First-principles data

tetragonal CaMnC (calcium manganese carbide) (No. 123) | DFT-r2SCAN | net magnetic moment μ 0.00 μB per atom
orthorhombic BaCu2P4 (barium copper phosphide) (No. 70), (101) facet | DFT-r2SCAN | workfunction 4.00 eV
La2SmInSbAs2 (P4/nmm), (001) surface, slab: large | the study of adsorption in BEEF-vdW (on RPBE's structures) | BEEF-vdW ensemble uncertainty in the H adsorption energy 0.09 eV | Bayesian error estimate for the CO adsorption energy (BEEF-vdW) 0.16 eV | BEEF-vdW error estimate for the adsorption energy of H relative to that of CO 0.14 eV
orthorhombic InAl2Sb3 (indium aluminum antimonide) (No. 36) | r2SCAN+rVV10 | ρ 4.80 g/cm^3 | formation energy with respect to competing phases 7 meV per atom | E_coh 3.31 eV atom⁻¹
hexagonal Hf2V3Re intermetallic (No. 194), (20-21) facet | DFT-r2SCAN | E_surf 2.76 J m⁻²
GaTaF6 (P42/mcm) | r2SCAN+rVV10 | atomic volume 16.0 Å³ per atom
monoclinic Nb2 Sb1 Se2 (No. 11) | r2SCAN+rVV10 | formation energy -0.77 eV atom⁻¹
tetragonal Ba1 F1 Mg1 Sb1 (No. 129), (101) facet | DFT-r2SCAN | E_surf 0.58 J m⁻²
Ni4Al2Ti9O25 (P21/m), ion: O, by: vacancy, directions: 1 | a learned potential (on structures that it relaxed and DFT didn't) | O vacancy migration barrier along the lowest-energy path (machine-learning potential) 0.13 eV
rhombohedral Lu3YO6 (lutetium yttrium oxide) (No. 146) | r2SCAN+U ΔSCF, scaled to measurement | estimated lowest 4f→5d absorption energy of Ce³⁺ 3.29 eV
monoclinic Cu1 Ga8 Na7 O48 Si16 (No. 5) | DFT-r2SCAN | atomic volume 10.4 Å³ per atom
rhombohedral rubidium niobate (No. 160) | DFT-r2SCAN | atomic volume 13.7 Å³ per atom [experiment: RbNbO3 (P-1): volume 17.27 Å³/atom (diffraction)]
tetragonal Ba5Ta6O18 (barium tantalum oxide) (No. 123) | DFT-r2SCAN | incompressibility 200 GPa
orthorhombic potassium strontium orthovanadate (No. 62) | DFT-r2SCAN | atomic volume 15.4 Å³ per atom [experiment: volume 15.30 Å³/atom (diffraction)]
orthorhombic LiMg2AlS4 (lithium magnesium aluminum sulfide) (No. 31) | GW (G0W0 from r2SCAN) | calculated VBM–CBM gap 5.93 eV
Ni8Cr2O11 (P-1) | r2SCAN+U | calculated minimum vertical gap between the valence and conduction bands 3.03 eV
LiOH (P4/nmm) | r2SCAN+D4 | net magnetic moment μ 0.00 μB per atom
K2(NO2)(NO3) (Pmc21) | DFT-r2SCAN | formation energy -1.01 eV atom⁻¹
NaCl-type strontium monoselenide, (100) facet | r2SCAN+rVV10 | E_surf 0.51 J m⁻²
triclinic Ba3CrNb32O56 (barium chromium niobium oxide) (No. 1) | DFT-r2SCAN (remark: the magnetic order is undecided) | max. atomic moment 2.91 μB | μ0M 0.04 T
Li3Zn4NbSe4S4 (P-4) | DFT-HSE06 | calculated VBM–CBM gap 2.14 eV
cubic potassium tantalum oxide (No. 221) | DFT-r2SCAN | ρ 7.01 g/cm^3 | formation energy with respect to competing phases -86 meV per atom | E_coh 6.39 eV atom⁻¹ [experiment: density 7.015 g/cm³ (cubic, single crystal)]
triclinic F11 Nb1 O1 Sn3 (No. 1) | DFT-HSE06 | calculated VBM–CBM gap 4.27 eV
monoclinic Mg5Hf13N16 (magnesium hafnium nitride) (No. 10), (001) facet | DFT-r2SCAN | E_surf 1.02 J m⁻²